r2SCAN+U gives Ti5La4Si4O22 (#12) an incompressibility of 156 GPa. r2SCAN+rVV10 gives Sr3As4 (#43) an incompressibility of 43 GPa. DFT-r2SCAN predicts that Sc8As4S3 (C2/m) has an incompressibility of 88 GPa. DFT-r2SCAN gives TcNbZr (#107) an incompressibility of 174 GPa. r2SCAN+rVV10 gives Zn2CdMgS4 (#121) an incompressibility of 71 GPa. As measured, VSmO4 (I41/amd) has a bulk modulus of 129 GPa (powder, high-pressure X-ray diffraction in methanol-ethanol-water). DFT-r2SCAN predicts that zircon-type VSmO4 has an incompressibility of 134 GPa. r2SCAN+rVV10 predicts that In31MnTe16S32 (#8) has an incompressibility of 20 GPa. DFT-r2SCAN predicts that La2MgRh4Ge3 (P-4m2) has an incompressibility of 127 GPa. r2SCAN+rVV10 predicts that AuLa4Te3 (#221) has an incompressibility of 62 GPa. DFT-r2SCAN predicts that YLaSe3 (#62) has an incompressibility of 68 GPa. DFT-r2SCAN predicts that LaSb3O9 (Cmcm) has an incompressibility of 150 GPa. DFT-PBEsol predicts that ScHf3N (Pmn21) has an incompressibility of 123 GPa.